Computed values

Al2InN5Sc2 (space group C2/m, monoclinic) by PET-OMAD-S (machine-learned potential) → ΔHf -1.26 eV per atom
Al2InO6Sc (space group R3, rhombohedral) by PBEsol → ΔHf -2.86 eV per atom
beta-ClCu by PBE (remark: doubtful: it includes the strain energy of another functional's geometry) → ΔHf -0.39 eV per atom; vs experimental value: ClCu (F-43m): formation enthalpy = -135 kJ/mol (298 K)
As3BGaIn (space group P3m1, trigonal) by PBE → ΔHf 0.07 eV per atom
CdTeMoO6 (space group P-421m), sheet, 1 layer by LDA (remark: doubtful: it includes the strain energy of another functional's geometry) → ΔHf -1.76 eV per atom
gamma-CuTi (space group P4/nmm, tetragonal) by PBEsol → ΔHf -0.14 eV per atom; vs experimental value: formation enthalpy = -19.2 kJ/mol (powder, high-temperature calorimetry)
MoS2Se2Ta (space group Cm, monoclinic), two-dimensional crystal, 1 layer by LDA (remark: doubtful: it includes the strain energy of another functional's geometry) → ΔHf -0.91 eV per atom
In2Ga3AlP6 (space group C2) by rSCAN (remark: doubtful: it includes the strain energy of another functional's geometry) → ΔHf -0.50 eV per atom